When monoclinic LaScAlBiO6 (space group Pm) is calculated with LDA, the calculated electronic band gap is 1.79 eV.

We ran r²SCAN on tetragonal strontium aluminum hafnium oxide SrAl2HfO6 (space group P4/mmm) and found that its formation energy per atom is -3.20 eV atom⁻¹.

When monoclinic NaN3 is calculated with GGA-PBEsol, the electron effective mass is 1.08 m₀.

When orthorhombic Sn2SbVO6 (space group Amm2) (on the lattice of Sn2SbNbO6) is calculated with HSE, the calculated minimum direct energy gap is 1.969 eV.

We ran PET-OMat-S (machine-learned potential) on ZrCrMo4N6 (space group P3m1) and found that its bulk modulus K is 288 GPa.

We ran MACE-MPA-0+D3(BJ) (machine-learned potential) on rhombohedral sodium niobium oxide NaNbO3 (space group R3m) (+1.6% uniaxial strain along [0001], other dimensions held) and found that its strain energy per atom is 1.949 meV/atom and its axial stress under uniaxial loading (tensile positive) is 2.984 GPa.

In experiments on unstrained MgSiO3 (Pbca), the volume is 10.42 Å³/atom (diffraction). We ran MACE-MPA-0 (machine-learned potential) on LiNbO3-type MgSiO3 (-3% uniaxial strain along [0001]) and found that its atomic volume is 8.5 Å3/atom.

When rhombohedral Ga2TeS (space group R-3m) is calculated with GGA-PBE (remark: without LO-TO splitting), the maximum zone-center phonon frequency (no LO-TO splitting) is 166 cm^-1.